First-principles data

When La2O2STe in C2/m (4:4 superlattice) is calculated with DFT (PBEsol), the volume is 21 Å³ per atom. We ran DFT (PBEsol) on Ba2PtAu in R3m and found that its volume is 38 Å³ per atom. We ran DFT (r2SCAN) on the Sr-Ag-Pd compound SrAg2Pd in Cmcm and found that its volume is 22 Å³ per atom. When FeCoNi2 in Pmm2 is calculated with EAM (force field), the volume is 11 Å³ per atom. We ran DFT (r2SCAN) on ordered Nb2Te2Se0.5S0.5 in Cm (1:1 superlattice) and found that its volume is 23 Å³ per atom. We ran SevenNet-l3i5 (machine-learned potential) on CdCo2CuFe2GaNi in Pmm2 (3:3 superlattice) and found that its volume is 13 Å³ per atom. We ran DFT (PBEsol) on GeNiPdPt2Si in P3m1 (2:2 superlattice) and found that its volume is 14 Å³ per atom. When Cd2Hg2SeTe3 in P3m1 (2 + 2 superlattice) is calculated with SevenNet-l3i5+D3(BJ) (machine-learned potential), the volume is 34 Å³ per atom. When As2Ba2CaCd2MgSb2 in Cm is calculated with hybrid DFT (HSE06), the volume is 30 Å³ per atom. When PdSeTe in P-3m1 (2:2 superlattice) is calculated with r2SCAN+D3(BJ)+SOC, the volume is 22 Å³ per atom. When ordered Hf0.5Zr0.5O2 in Pm (3:3 superlattice) is calculated with DFT (r2SCAN), the volume is 11 Å³ per atom. When L12 FePt3 in Pm-3m is calculated with DFT (PBEsol) (remark: not the ground state), the volume is 14 Å³ per atom. In the lab, FePt3 (Pm-3m) shows a volume of 14.42 Å³/atom (diffraction). We ran HSE06+D3 on TiBr2I2 in Cmmm and found that its volume is 34 Å³ per atom. We ran DFT (PBEsol) on the Co-Ni-Pt compound Co3Ni3Pt2 in Pmmm (1:1 superlattice) and found that its volume is 12 Å³ per atom. We ran SevenNet-0 (machine-learned potential) on cubic KCdF3 in Pm-3m and found that its volume is 18 Å³ per atom. Experimentally, KCdF3 (Pnma) has a volume of 16.13 Å³/atom (diffraction). When CaMgGeSiN4 in P1 (2 + 2 superlattice) is calculated with DFT (PBEsol), the volume is 12 Å³ per atom.